DFT results

At the BEEF-vdW level, yttrium-site vanadium in CaY2O4 in No. 227 (1 of 16 replaced) shows a total spin magnetic moment of the cell of 1.997 μ_B and a maximum spin magnetic moment on a single atom of 1.822 μ_B.
At the PET-OMat-S (machine-learned potential) level, CoCu in No. 166 shows a bulk elastic modulus of 166 GPa.
According to HSE06, the VOF(001) surface in No. 92 (4.6 Å thick) has an electron affinity χ of 2.92 eV.
At the r²SCAN level, MnFe2Ge in Fm-3m shows a magnetic moment per atom of 1.42 μ_B/atom. In the lab, MnFe2Ge (alloy, P63/mmc) shows a saturation moment per atom of 1.375 μB (saturation magnetization).
At the HSE06@PBE level, the (110) surface of Ba2MgSO6 in Fm-3m (8.2 Å film) shows an ionization potential of 6.22 eV.
According to PBEsol, the (10-10) surface of TiNb2Zn6 in P6/mmm (18.9 Å film) has a surface energy of 1.87 J/m2.
According to PBEsol, the YFe2Ge2(100) surface in No. 139 (5.9 Å thick) has a mean NN distance of 2.411 Å, an extent of the slab's atomic coordinates along the surface normal of 4.369 Å and a minimum nearest-neighbour distance of 2.229 Å.
According to PBEsol, a (10-10) surface slab of Mg2Co3Ga (slab thickness of about 8 Å, indexed in the ordered cell, Co atoms nearest the surface replaced with Ru) has a magnetic moment per atom of 0.54 μ_B/atom.
According to HSE06, La2YLuO6 in P21/c has a computed largest spacing between adjacent energy levels near the Fermi level of 6.385 eV and a computed energy of the lowest unoccupied state relative to the highest occupied state of 6.385 eV.
At the r²SCAN+SOC level, V9Ir in C2/m shows a computed electronic band gap of 0.00 eV.
At the PBEsol level, a (11-20) surface slab of Ca2Mg2Cu (slab thickness of about 8 Å, indexed in the ordered cell, Ca atoms nearest the surface replaced with Ba) (remark: doubtful) shows a near-Fermi-level density of states (DOS, window half-width ≈ 0.2 eV) of 0.821 states/eV per atom.
According to AM05, the LaAuIn(010) surface in No. 62 (9.6 Å thick) (remark: doubtful: it includes the strain energy of another functional's geometry) has a surface energy of 1.06 J/m2.
According to HISS, the MgLu2TiO6(11-20) surface in No. 148 (5.4 Å thick) has a computed lowest direct bandgap of 5.790 eV.
According to BEEF-vdW, the Pb3SnSe4(100) surface in No. 139 (12.1 Å thick) has an electron affinity χ of 3.51 eV.
At the mTASK level, the (100) surface of TiIn in Pmma (9.7 Å film) shows a near-Fermi-level density of states (DOS, window half-width ≈ 0.2 eV) of 0.890 states/eV per atom.
At the HSE06 level, tin-site copper in Pb6Sn2S7Se in No. 47 (1 of 4 replaced) (remark: doubtful) shows a total spin magnetic moment of the cell of 0.000 μ_B and a maximum spin magnetic moment on a single atom of 0.000 μ_B.